When Ta2N (P-31m) is calculated with the Boltzmann equation for a metal (on r²SCAN's electron-phonon coupling, with PBEsol's spin-orbit correction), the electron λ_mfp (300 K, r2SCAN, any SOC correction applied) is 5.4 nm, the electron-phonon resistivity ρ_e-ph at room temperature is 32.83 μΩ-cm, the r2SCAN square-wire resistivity ρ (w = 8 nm, T = 300 K, any SOC correction included) is 29.3 μΩ-cm, the Drude relaxation time at room temperature (r2SCAN, with any spin-orbit correction) is 9.9 fs, the maximum-to-minimum directional resistivity ratio from r2SCAN with any spin-orbit coupling correction is 2.26 and the electrical resistivity due to phonon scattering at room temperature in the direction of highest conductivity (r²SCAN plus any spin-orbit coupling correction) is 20.62 μΩ-cm. Measurements on Ta2N (hexagonal, P63/mmc) find a resistivity of 263 μΩ cm.
When Ag2 S4 Si1 Zn1 (No. 82) is calculated with HSE, the calculated band-gap energy is 2.83 eV. Measurements on Ag2 S4 Si1 Zn1 (monoclinic, Pc) find a band gap of 3.28 eV (direct).
We ran r²SCAN on the (101̄1) surface of Al2 Ca3 O6 (No. 148) (remark: perhaps lowered by a distortion) and found that its surface energy is 1.19 J m-2.
When Ge1 In2 Te1 (No. 122) is calculated with the RPA on the rivals' mixture (on r²SCAN's orbitals), the E_RPA(compound) − E_RPA(competing phases) is 26 meV/atom.
We ran an independent-particle absorption spectrum (r²SCAN, shifted to HSE06's gap) on Cs1 Sb1 Se2 (No. 14) and found that its IPA birefringence Δn(0) in the static limit is 0.468, its variation of the optical absorption onset with polarisation is 0.24 eV, its static refractive index in the independent-particle approximation is 2.54, its high-frequency dielectric constant ε_∞ in the independent-particle approximation is 6.45 and its calculated absorption onset offset E_onset − E_g is 0.28 eV.
We ran r²SCAN on the (100) surface of Cd1 Ru1 Y4 (No. 216) and found that its surface energy is 1.15 J m-2.
We ran r²SCAN on Al1 Fe2 Mn1 (No. 139) and found that its intermediate-to-maximum principal plasma frequency ratio is 1, its solar-weighted absorptance of a planar surface is 41 %, its T_vis (daylight, 200 nm thick film) is 0.00 %, its quasi-static Q_LSPR (−ε_1/ε_2) at 555 nm is 0.04, its optical reflectivity at a wavelength of 555 nm is 54 % and its 555 nm reflectivity contrast between light polarizations is 6 points.
When Ag3 Li1 O4 (No. 218) is calculated with Boltzmann equation in r²SCAN (remark: without scattering by electrons; metallic, and in good metals electrons carry most of the heat; the lattice part leaves out scattering by electrons, so may be too high), the κ_L,max/κ_L,min at room temperature (r2SCAN, BTE) is 1.00, the lattice thermal conductivity along the least conductive direction at room temperature (r2SCAN) is 7.10 W/m·K and the isotropic average of the lattice thermal conductivity tensor at room temperature (Boltzmann transport, r2SCAN meta-GGA) is 7.07 W/m·K.
We ran r²SCAN+rVV10 on Hg1 Pm4 S2 (No. 63) and found that its mean atomic volume is 26.8 Å³/atom.
We ran DFT-LDA on Ba3 Li1 O21 Ta3 Ti5 (No. 36) and found that its mean atomic volume is 12.1 Å³/atom.
We ran r²SCAN with the coupling to phonons on MnP-type MoAs (No. 62) and found that its Sommerfeld coefficient γ (r2SCAN, SOC-corrected where applicable) is 3.72 mJ/(mol K²).
We ran r²SCAN+rVV10 on La3 O1 Sb1 (No. 221) and found that its shear modulus is 31 GPa and its Young's modulus E is 83 GPa.
We ran r²SCAN on In1 Pt1 Sc1 (No. 189) and found that its volumetric mass density is 10.12 g/cc, its E_compound − E_competing phases is -30 meV/atom, its cohesive energy (E_coh) is 5.05 eV per atom and its N(E_F) is 0.75 per eV per atom.
When tetradymite Bi₂Te₂S is calculated with r²SCAN+D4, the bulk modulus K is 28 GPa.
When Ag1 In1 S5 Zn3 (No. 1) is calculated with r²SCAN, the ΔH_f is -0.81 eV per atom.
When Br4 Cs2 Hg1 (No. 14) is calculated with r²SCAN, the volumetric mass density is 4.50 g/cc, the E_compound − E_competing phases is -3 meV/atom and the cohesive energy (E_coh) is 2.46 eV per atom.
When Ag2 Be1 Si1 Te4 (No. 82) is calculated with r²SCAN, on the structure from r²SCANh, the r2SCAN electronic dielectric constant ε_∞ is 8.92.
When Co1 Nb1 O4 (No. 109) is calculated with r²SCAN+rVV10, the shear modulus is 109 GPa and the Young's modulus E is 285 GPa.
When Hf2 O6 Ti1 (No. 15) is calculated with r²SCAN, the mean atomic volume is 11.3 Å³/atom.
We ran PBE0 on Ba1 Bi2 O6 (No. 162) and found that its calculated band-gap energy is 3.68 eV. Experimentally, it has a band gap of 1.93 eV (PbSb2O6 type).
When Fe3 Si2 V1 (No. 164) is calculated with r²SCAN, the volumetric mass density is 7.07 g/cc, the E_compound − E_competing phases is 18 meV/atom, the cohesive energy (E_coh) is 4.99 eV per atom and the N(E_F) is 0.25 per eV per atom.
We ran GGA-PBEsol on the (213̄0) surface of Be2 Co3 Lu1 (No. 191) and found that its workfunction is 3.86 eV.
When Ir3 S8 (No. 148) is calculated with r²SCAN, the net spin moment is 0.00 Bohr magnetons per atom.
We ran r²SCAN on F3 Mo1 O1 (No. 63) and found that its bulk modulus K is 63 GPa.
We ran r²SCAN+U on Na4CuO3 (Cc) and found that its mean atomic volume is 14.4 Å³/atom.
We ran r²SCAN+rVV10 on the (112̄0) surface of Cu1 Te2 Y1 (No. 156) and found that its surface energy is 0.68 J m-2.
When In1 O3 Y1 (No. 24) is calculated with HSE, the ΔH_f is -2.64 eV per atom.
When InSbSe3 (P21/m) is calculated with HSE, the calculated lowest direct bandgap is 1.46 eV. When InSbSe3 (Pnma) is measured, the band gap is 0.92 eV (optical measurement).
We ran r²SCAN on hexagonal NbSi₂ and found that its shear modulus is 152 GPa and its Young's modulus E is 358 GPa. As measured, it has a shear modulus of 153.2 GPa (single crystal, resonant ultrasound spectroscopy) and a Young's modulus of 362.8 GPa (single crystal, resonant ultrasound spectroscopy).
When Ge1 Ir1 Nd1 (No. 62) is calculated with r²SCAN, the γ_min for Γ-point modes with ω > 50 cm⁻¹ is -1.31, the mode Grüneisen parameter γ_i for the highest zone-centre optical mode is 1.61, the pressure derivative of the highest zone-centre vibrational frequency is 2.54 cm⁻¹ per GPa, the highest Γ-point phonon frequency without LO–TO splitting is 205 cm^-1, the pressure coefficient of the highest-frequency Raman mode is 2.54 cm⁻¹ per GPa and the hydrostatic bulk modulus is 130 GPa.
We ran HSE on La2 Se1 Sn1 (No. 166) and found that its ΔH_f is -1.54 eV per atom.
We ran a fit to the RPA's screening (on r²SCAN's bands) on Ag2 Se1 Si1 Te2 (No. 36) and found that its range-separation parameter μ is 1.19 Å⁻¹.